First-principles data

Calculations on zinc at the silver position (Zn$_\text{Ag}$) (site 3 of 6) in trigonal CuAg$_2$ (P3m1, no. 156) (on 1 of 24 sublattice sites) with r²SCAN yield a lattice parameter a of 2.818 Å, a lattice parameter c of 20.16 Å, an average distance from the dopant site to its 12 nearest neighbors of 2.848 Å and a lattice volume change on a per-atom basis of -0.544 %.
With r²SCAN, we obtain for rhombohedral Ni$_4$CaO$_8$ (R-3m, no. 166) a lattice parameter a of 5.657 Å and a lattice parameter c of 16.69 Å.
With HSE, we obtain for S substituting for Mg in MgC2 (P42/mnm) (1 in 16) a lattice parameter a of 3.942 Å, a lattice parameter c of 4.900 Å, an average distance from the dopant site to its 2 nearest neighbors of 2.066 Å and a lattice volume change on a per-atom basis of -0.288 %.
Calculations on phosphorus at the sulfur position (P$_\text{S}$) in rhombohedral TlGdS$_2$ (R-3m, no. 166) (x_P = 7.14%) with GGA-PBEsol yield a lattice parameter a of 4.014 Å, a lattice parameter c of 21.86 Å, an average distance from the dopant site to its 3 nearest neighbors of 2.818 Å and a lattice volume change on a per-atom basis of -0.539 %.
With HSE, we obtain for cubic ThS$_2$ (Fm-3m, no. 225) a lattice parameter a of 6.655 Å, a D$_{calc}$ of 6.673 g/cm3, an avg. NN distance r$_{NN}$ of 2.882 Å and a shortest interatomic distance d$_{min}$ of 2.882 Å. Measurements on ThS2 (Pnma) find a density of 7.3 g/cm³ (pycnometry).
Calculations on monoclinic ordered In$_{0.75}$Ga$_{0.25}$Te$_{0.75}$S$_{0.25}$ (Cm, no. 8) with r²SCAN yield a lattice parameter a of 6.830 Å, a cell length b of 11.97 Å and a lattice parameter c of 6.905 Å.
Calculations on Pd substituting for Zr in ZrNi2Si2 (I4/mmm) (1 in 5) with r²SCAN yield a lattice parameter a of 3.734 Å, a lattice parameter c of 9.711 Å, an average distance from the dopant site to its 16 nearest neighbors of 2.996 Å and a lattice volume change on a per-atom basis of -0.139 %.
With r²SCAN, we obtain for Th3P4-type Th$_3$Sb$_4$ a lattice parameter a of 9.463 Å. When it is measured, a = 9.366 Å.
With r²SCAN, we obtain for orthorhombic ZnPt$_5$Mn$_2$ (Pbam, no. 55) a lattice parameter a of 5.470 Å, a cell length b of 10.91 Å, a lattice parameter c of 3.949 Å, a D$_{calc}$ of 16.21 g/cm3, an avg. NN distance r$_{NN}$ of 2.676 Å and a shortest interatomic distance d$_{min}$ of 2.643 Å.
Calculations on strontium at the potassium position (Sr$_\text{K}$) (6-fold site) in cubic ReK$_3$H$_6$ (Fm-3m, no. 225) (on 1 of 12 sublattice sites) with r²SCAN yield a lattice parameter a of 8.464 Å, an average distance from the dopant site to its 6 nearest neighbors of 2.442 Å and a lattice volume change on a per-atom basis of -2.357 %.
With HSE, we obtain for CsLiCdTe2 (I-4m2) a lattice parameter a of 4.665 Å and a lattice parameter c of 15.89 Å.
Calculations on tin at the silicon position (Sn$_\text{Si}$) (site 1 of 6) in orthorhombic GeSi$_6$C (Pmm2, no. 25) (on 1 of 48 sublattice sites) with r²SCAN yield a lattice parameter a of 3.681 Å, a cell length b of 3.683 Å, a lattice parameter c of 10.51 Å, an average distance from the dopant site to its 4 nearest neighbors of 2.484 Å and a lattice volume change on a per-atom basis of 1.009 %.
Calculations on MgS2 (R-3m) with r²SCAN yield a lattice parameter a of 3.934 Å, a lattice parameter c of 13.69 Å, a D$_{calc}$ of 2.401 g/cm3, an avg. NN distance r$_{NN}$ of 2.250 Å and a shortest interatomic distance d$_{min}$ of 2.081 Å.
With r²SCAN, we obtain for CsC2N5 (C2/c) a lattice parameter a of 8.423 Å, a cell length b of 11.10 Å, a lattice parameter c of 6.902 Å and a conventional unit-cell parameter β of 120.7 °.
Calculations on silicon at the phosphorus position (Si$_\text{P}$) (site 1 of 5) in monoclinic Al$_5$GaP$_5$As (Pm, no. 6) (on 1 of 10 sublattice sites) with r²SCAN yield a lattice parameter a of 6.744 Å, a cell length b of 3.900 Å, a lattice parameter c of 9.634 Å, an average distance from the dopant site to its 4 nearest neighbors of 2.434 Å and a lattice volume change on a per-atom basis of 1.143 %.
With GGA-PBEsol, we obtain for titanium at the plutonium position (Ti$_\text{Pu}$) in cubic Laves phase Pt$_2$Pu (on 1 of 8 sublattice sites) a lattice parameter a of 7.565 Å, an average distance from the dopant site to its 16 nearest neighbors of 3.144 Å and a lattice volume change on a per-atom basis of -1.397 %.
With r²SCAN, we obtain for tetragonal CuAu$_8$ (I4/mmm, no. 139) a lattice parameter a of 8.748 Å, a lattice parameter c of 3.984 Å, a D$_{calc}$ of 17.86 g/cm3, an avg. NN distance r$_{NN}$ of 2.833 Å and a shortest interatomic distance d$_{min}$ of 2.820 Å.
Calculations on Cu2C3S3 (P-1) with r²SCAN yield a lattice parameter a of 3.887 Å, a cell length b of 8.229 Å and a lattice parameter c of 8.317 Å.
Calculations on D019 SnFe$_3$ (P6$_3$/mmc, no. 194) with r²SCAN yield a lattice parameter a of 5.485 Å and a lattice parameter c of 4.348 Å. In the lab, it shows a = 5.462, c = 4.349 Å (powder XRD).
Calculations on tetragonal CoGdC (P4$_2$/mmc, no. 131) with GGA-PBEsol yield a lattice parameter a of 3.584 Å and a lattice parameter c of 6.973 Å.
Calculations on monoclinic Ni$_4$ZrHf$_2$Si$_4$ (C2/m, no. 12) with r²SCAN yield a lattice parameter a of 7.421 Å, a cell length b of 12.59 Å and a lattice parameter c of 3.831 Å.
Calculations on NbCoGe (Pnma) with r²SCAN yield a lattice parameter a of 6.312 Å, a cell length b of 3.727 Å, a lattice parameter c of 7.099 Å, a D$_{calc}$ of 8.927 g/cm3, an avg. NN distance r$_{NN}$ of 2.441 Å and a Co–neighbour distance averaged over the 12 closest atoms of 2.678 Å.
With r²SCAN, we obtain for strontium at the sodium position (Sr$_\text{Na}$) in tetragonal ordered Cs$_{0.5}$Rb$_{0.5}$NaSe (P4mm, no. 99) (on 1 of 8 sublattice sites) a lattice parameter a of 5.020 Å, a lattice parameter c of 8.221 Å, an average distance from the dopant site to its 4 nearest neighbors of 2.990 Å and a lattice volume change on a per-atom basis of 6.220 %.
With r²SCAN, we obtain for oxygen at the nitrogen position (O$_\text{N}$) (next to 6 Mo) in trigonal AlMoTiN (P-3m1, no. 164) (on 1 of 8 sublattice sites) a lattice parameter a of 2.918 Å, a lattice parameter c of 14.01 Å, an average distance from the dopant site to its 6 nearest neighbors of 2.290 Å and a lattice volume change on a per-atom basis of 0.629 %.
Calculations on zinc at the gallium position (Zn$_\text{Ga}$) (site 3 of 5) in rhombohedral Ga$_5$N$_3$P$_2$ (R3m, no. 160) (on 1 of 15 sublattice sites) with GGA-PBEsol yield a lattice parameter a of 3.402 Å, a lattice parameter c of 43.10 Å, an average distance from the dopant atom to the nearest neighboring atom of 1.932 Å and a lattice volume change on a per-atom basis of -1.229 %.
Calculations on Ca2AlGeAs (P21/m) with HSE yield a lattice parameter a of 6.623 Å, a cell length b of 4.277 Å, a lattice parameter c of 8.752 Å, a D$_{calc}$ of 3.419 g/cm3, an avg. NN distance r$_{NN}$ of 2.696 Å and a conventional unit-cell parameter β of 93.64 °.
Calculations on hexagonal BiAuLa (P6$_3$/mmc, no. 194) with r²SCAN yield a lattice parameter a of 4.787 Å and a lattice parameter c of 17.32 Å.
With r²SCAN, we obtain for rhombohedral Al$_3$Ni$_4$Hf (R-3m, no. 166) a lattice parameter a of 4.149 Å and a lattice parameter c of 20.66 Å.
With r²SCAN, we obtain for CuHg2BSe4 (C2) a lattice parameter a of 8.174 Å, a cell length b of 10.77 Å, a lattice parameter c of 5.780 Å, a D$_{calc}$ of 7.302 g/cm3, an avg. NN distance r$_{NN}$ of 2.277 Å and a Hg–neighbour distance averaged over the 4 closest atoms of 2.700 Å.
With r²SCAN, we obtain for silicon at the aluminum position (Si$_\text{Al}$) (next to 4 P) in orthorhombic Al$_2$InP$_2$Sb (Imm2, no. 44) (on 1 of 10 sublattice sites) a lattice parameter a of 4.107 Å, a cell length b of 4.170 Å, a lattice parameter c of 17.32 Å, an average distance from the dopant site to its 4 nearest neighbors of 2.346 Å and a lattice volume change on a per-atom basis of -0.454 %.
Calculations on indium at the germanium position (In$_\text{Ge}$) (site 5 of 8) in orthorhombic Sn$_3$Ge$_8$Si (Pmm2, no. 25) (on 1 of 16 sublattice sites) with r²SCAN yield a lattice parameter a of 4.138 Å, a cell length b of 4.186 Å, a lattice parameter c of 17.95 Å, an average distance from the dopant site to its 4 nearest neighbors of 2.615 Å and a lattice volume change on a per-atom basis of 1.694 %.
Calculations on P substituting for S (site 2 of 2) in MgCd2S3 (Immm) (1 in 15) with r²SCAN yield a lattice parameter a of 3.789 Å, a cell length b of 5.401 Å, a lattice parameter c of 11.45 Å, an average distance from the dopant site to its 6 nearest neighbors of 2.676 Å and a lattice volume change on a per-atom basis of 0.224 %.